DFT results

Task: estimate the SCAN0 result for GaAl2PSb2 (P3m1, #156).
Answer: calculated widest gap near the Fermi level 1.206 eV and calculated gap between filled and empty levels 1.206 eV

Task: estimate the BEEF-vdW result for a (001) thin film of MnAl2Ge (with a thickness of about 8 Å, orientation given in the ordered crystal's own axes).
Answer: work function 3.74 eV

Q: What does LDA+U give for SrCaTi2O6 (100) (I-42m, #121) (8.1 Å slab)?
A: The ionization potential is 6.30 eV.

Q: What does DFT (r2SCAN) give for silver incorporated on the palladium sublattice in Ti2Pd2Ni2InAl (P-4m2, #115) (site fraction 1/8)?
A: The lattice constant a is 4.295 Å, the lattice constant c is 6.343 Å, the mean distance from the doped site to its 13 nearest neighbours is 2.828 Å and the change in volume per atom is 0.590 %.

Q: What does DFT (r2SCAN) give for CdZnSSe (P-4m2, #115)?
A: The calculated widest gap near the Fermi level is 1.517 eV and the calculated gap between filled and empty levels is 1.517 eV.
In the lab, Cd0.5Zn0.5S0.5Se0.5 (wurtzite, P63mc) shows a band gap of 2.43 eV (film, 300 K, optical transmission).

Q: What does hybrid DFT (HSE06) give for Ga4B4P5TeSb2 (P1) (far pair) (remark: doubtful)?
A: The calculated widest gap near the Fermi level is 0.961 eV.

Task: estimate the MACE-MPA-0 (machine-learned potential) result for MgAlInSnO6 (R3, #146).
Answer: elastic Debye temperature 564.2 K

Q: What does DFT (LDA) give for the (100) surface of In5P2As3 (I-4m2) (4.2 Å film)?
A: The calculated smallest direct gap is 1.457 eV.
In experiments on In5P2As3 (alloy, F-43m), the band gap is 0.79 eV (film, 77 K, photoluminescence).

Task: estimate the r²SCAN+rVV10 result for cobalt incorporated on the iron sublattice in CuAl2-type iron digermanide (site fraction 1/8).
Answer: density of states within about 0.4 eV of the Fermi level 0.429 states/eV per atom, spin polarisation near the Fermi level -10.84 %, net spin moment of the cell 12.66 μB and largest spin moment on one atom 1.990 μB

Q: What does DD-RSH-CAM give for BaInTaO5 (C2/c)?
A: The calculated widest gap near the Fermi level is 5.615 eV and the calculated gap between filled and empty levels is 5.615 eV.

Q: What does MS-PBEl give for YbPb (P4/mmm, #123) (remark: doubtful)?
A: The density of states within about 0.2 eV of the Fermi level is 0.389 states/eV per atom and the mean Fermi velocity is 9.846 10⁵ m/s.

Task: estimate the SevenNet-0 (machine-learned potential) result for Sn substituting for In (site 1 of 4) in In2SeS (P63mc) (1 in 24) (remark: doubtful: it includes the strain energy of another functional's geometry).
Answer: substitution energy 0.27 eV

Task: estimate the optPBE-vdW result for a neutral missing copper atom in Hf2CuAs4 (P-4m2, #115) (vs. pure elements, 28 atoms/cell) (remark: doubtful: it includes the strain energy of another functional's geometry).
Answer: defect formation energy 0.16 eV

Q: What does optB88-vdW give for barium incorporated on the rubidium sublattice in Rb2K2CdP2 (R-3m, #166) (site fraction 1/8)?
A: The calculated widest gap near the Fermi level is 0.523 eV and the calculated gap between filled and empty levels is 0.000 eV.

Q: What does HLE17 give for RuPS (P21/c, #14)?
A: The calculated smallest direct gap is 1.124 eV.

Task: estimate the OFR2 result for Lu2Sc2HfN4 (Cm, #8).
Answer: density of states within about 0.4 eV of the Fermi level 0.334 states/eV per atom